Computed values

With PBE+U, we obtain for BaFeCrF7 (space group C2/c) a largest spin moment on one atom of 3.770 μB.
Calculations on MnCoB (space group Fmmm) with PET-OMat-S (machine-learned potential) yield a formation energy of -0.3 eV/atom.
Calculations on BaAl₂TiO₆ (space group No. 155) with RPBE (remark: doubtful: it includes the strain energy of another functional's geometry) yield a formation energy of -2.7 eV/atom.
With PBEsol, we obtain for NbNi9Ga2 (space group P4/mmm) (-2% biaxial strain in the (001) plane) an energy relative to the unstrained cell of 7.950 meV/atom and a mean in-plane stress, positive in tension of -5.670 GPa.
Calculations on Ga₄Sb₃As (space group No. 215) with LDA yield a volume of 26 Å³/atom.
With PBE, we obtain for Ag2CO3 (space group P21/m) a computed smallest direct gap of 1.245 eV.
Calculations on CoZn₃Fe₈O₁₆ (space group No. 115) with r²SCAN yield a computed gap between filled and empty bands at the mesh's k-points, which can be wider than the band gap (0 if under 0.1 eV) of 0.00 eV.
Calculations on Cs₂PtC₂ (space group No. 164) (biaxially strained by -2.25% in the (101̄0) plane, cell otherwise fixed) with GLLB-SC yield an electron effective mass of 0.34 m_e.
With PBEsol, we obtain for Sn2SSe2Te (space group P3m1) a density of states within about 0.2 eV of the Fermi level of 0.555 states/eV per atom.
Calculations on SnAg2Cd (space group Fm-3m) (at 12 GPa) with r²SCAN (remark: doubtful) yield a mean Fermi velocity of 10.45 10⁵ m/s.
With PBEsol, we obtain for β-trisilicon tetranitride (biaxially strained by +1.6% in the (0001) plane, cell otherwise fixed) (remark: without LO-TO splitting) a highest zone-center phonon of 1004 cm-1. When unstrained Si3N4 (beta, P63/m) is measured, the highest zone-centre phonon is 1045 cm⁻¹ (ceramic, 300 K, micro-Raman).
Calculations on CdSe (space group Fm-3m) with PBEsol yield a volume of 22 Å³/atom. In experiments on CdSe (P63mc), the volume is 28.05 Å³/atom (diffraction).
Calculations on InAlSe₃ (space group No. 194) with LDA yield a formation energy of -0.6 eV/atom.
Calculations on Cs4MnNi3F12 (space group R-3m) with PBE+U yield a lattice constant a of 6.231 Å and a lattice constant c of 30.09 Å.
Calculations on orthorhombic germanium(II) sulfide (space group No. 62) (biaxially strained by +3.6% in the (100) plane, cell otherwise fixed) with HSE06@PBE yield a computed smallest direct gap of 2.185 eV. Measurements on unstrained GeS (Pnma) find a smallest direct gap of 1.6 eV (single crystal, room-temperature absorption).
With PET-OMAD-S (machine-learned potential), we obtain for Zn5Se2Te3 (space group Cm) a bulk modulus of 53 GPa.
With LDA, we obtain for MgZn₇O₈ (space group No. 6) (+0.8% uniaxial strain parallel to [010]) an electron effective mass of 0.17 m_e.
Calculations on BaCaTi₂O₆ (space group No. 225) with PET-OMat-S (machine-learned potential) yield a volume of 12 Å³/atom.
Calculations on TaNbS₅ (space group No. 8) with PBEsol yield a computed band gap of 0.0 eV.
With SCAN, we obtain for a 2D sheet of HgSiCSe (in-plane strain: +3%, biaxial) a density of states within about 0.2 eV of the Fermi level of 0.316 states/eV per atom.
With PW91, we obtain for a 2D sheet of plumbous sulfate a computed smallest direct gap of 3.750 eV.
With PBEsol, we obtain for BaSrF₄ (space group No. 129) a bulk modulus of 67 GPa.
With PBE, we obtain for CuZnSe₂ (space group No. 160) a volume of 22 Å³/atom.
Calculations on KNbO3 (space group Pm-3m) (on the lattice of AgNbO3) with PBEsol yield a lowest optical phonon at the zone centre (negative if imaginary) of -156.1 cm⁻¹.
Calculations on LuInGa₂O₆ (space group No. 164) with PBEsol yield a lowest optical phonon at the zone centre (negative if imaginary) of 77.94 cm⁻¹.
Calculations on RbMgBi (space group No. 129) (at the lattice parameters of KMgBi) with PET-OMAD-S (machine-learned potential) yield a bulk modulus of 26 GPa.
Calculations on NbMo₃N₄ (space group No. 164) (at the lattice parameters of HfMo₃N₄) with PBEsol yield a density of states within about 0.2 eV of the Fermi level of 0.470 states/eV per atom.
With PBE, we obtain for Be₃CuO₄ (space group No. 38) a magnetic moment of 0.1 μB/atom.
Calculations on SnGe₉ (space group No. 160) with GFN1-xTB (tight binding) yield a density of states within about 0.2 eV of the Fermi level of 0.053 states/eV per atom.
With PBE, we obtain for PtCo₃CuAl₃ (space group No. 99) a volume of 12 Å³/atom.
Calculations on Cr (space group Im-3m) with RPBE yield a density of states within about 0.2 eV of the Fermi level of 0.719 states/eV per atom and a mean Fermi velocity of 5.163 10⁵ m/s.
With PBEsol, we obtain for La2RuAlO6 (space group P4/mmm) a density of states within about 0.2 eV of the Fermi level of 0.347 states/eV per atom, a spin polarisation near the Fermi level of -7.07 % and a largest spin moment on one atom of 0.206 μB.